| Crystal | Symmetry | Case | Theory | Remark | Result | experimental value |
|---|---|---|---|---|---|---|
| CdAs2 | No. 98 | under biaxial strain of +2% in the (110) plane, other dimensions fixed | sX-LDA | - | theoretical Eg (direct) 1.069 eV; median optical excitation energy 3.169 eV | - |
| YTiGe | P4/nmm | - | HSE | - | formation energy from the elements -0.79 eV/atom | - |
| orthorhombic SiP | No. 36 | - | HSE06+D3(BJ) | - | theoretical bandgap 1.86 eV | band gap = 1.71 eV |
| TaSn3S2Se6 | No. 10 | - | r2SCAN+rVV10 | - | electronic DOS in a window of about ±0.4 eV centered on the Fermi energy 0.191 states/eV per atom | - |
| Al4SnGeTe2 | No. 82 | [110] axis strained uniaxially by -2.4% | GGA-PBEsol | - | mean atomic volume 28.0 A^3/atom | - |
| CuMoO4 | No. 125 | - | HSE | - | net magnetization 0.17 Bohr magnetons per atom | - |
| CsScMnI6 | P312 | -1.5% biaxial strain in the (0001) plane | WC | - | theoretical bandgap 1.64 eV | - |
| Na2Ta2Se3S | No. 156 | under biaxial strain of +2% in the (0001) plane | r²SCAN | doubtful | effective mass of electrons 0.58 m0 | - |
| 4H-SiC | No. 186 | shear strain of +2.4% between the [1-100] and [0001] directions | HSE | doubtful | effective mass of electrons 0.34 m0 | unstrained SiC (4H, P63mc): electron mass = 0.4 m_e (per valley with 3 valleys, used for Richardson constant on (0001)) |
| CaZrSeO6 | No. 149 | under biaxial strain of +1.6% in the (11-20) plane, other dimensions fixed | HSE | doubtful | harmonic average of the effective mass of holes over crystal directions 5.274 m0 | - |
| YLuN2 | No. 164 | under 12 GPa | MS1 | doubtful: the cell isn't fully relaxed | median optical excitation energy 3.117 eV | - |
| Cr8Ir | No. 139 | - | PET-OMat-S (machine-learned potential) | without LO-TO splitting | maximum zone-center phonon frequency (no LO-TO splitting) 352 cm^-1 | - |
| La2Ti2O5Se2 | No. 139 | - | r²SCAN | - | effective mass of electrons 0.91 m0 | - |
| CdSn4Se5 | I4/m | +1.5% biaxial strain in the (001) plane, other dimensions held | HSE | - | theoretical Eg (direct) 0.420 eV | - |
| Na2SeO4 | No. 63 | - | r²SCAN | - | effective mass of electrons 0.56 m0 | - |
| Ge6SSe2Te3 | No. 12 | - | HSE06@PBE | - | theoretical Eg (direct) 0.546 eV | - |
| BaCa3Rh6Cu2 | R3m | -3.6% uniaxial strain along [0001] | r²SCAN | - | ⟨ε⊥⟩ 0.999 % | - |
| Na6CuS4 | No. 186 | - | PET-OMat-S (machine-learned potential) | - | GH 10.77 GPa; Hill-averaged Young's modulus 29.07 GPa; single-crystal elastic constant C11 51.99 GPa; single-crystal elastic constant C12 30.89 GPa; single-crystal elastic constant C13 21.76 GPa; single-crystal elastic constant C33 42.13 GPa | - |
| TiMn2S6 | No. 12 | - | rev-vdW-DF2 | - | unit-cell parameter a 14.75 angstrom; unit-cell edge length b 3.306 angstrom; c lattice constant 7.027 angstrom; D_calc 3.569 g/cm3; average distance from each atom to its closest neighbor 2.332 angstrom; β angle of the conventional unit cell 108.1 ° | - |
| CrAlF6 | No. 225 | - | GGA-PBEsol | - | mean atomic volume 12.7 A^3/atom | - |
| Ta2Re7 | No. 164 | - | MACE-MPA-0 (machine-learned potential) | without LO-TO splitting | maximum zone-center phonon frequency (no LO-TO splitting) 170 cm^-1 | - |
| Y2SnTe4 | No. 8 | under 0.5 GPa | GLLB-SC | - | effective mass of electrons 0.37 m0 | - |
| Pb2ZnOsO6 | No. 87 | - | GGA-PBEsol | - | electronic DOS in a window of about ±0.2 eV centered on the Fermi energy 0.470 states/eV per atom; spin polarization around the Fermi energy 40.08 %; largest local spin magnetic moment μ_spin 0.635 Bohr magnetons | - |
| Ta3HfO8 | No. 13 | - | GGA-PBEsol | doubtful: the cells may differ in a second way, such as a distortion that only some of them made, so their differences needn't come from the stated change | electronic DOS in a window of about ±0.4 eV centered on the Fermi energy 0.500 states/eV per atom | - |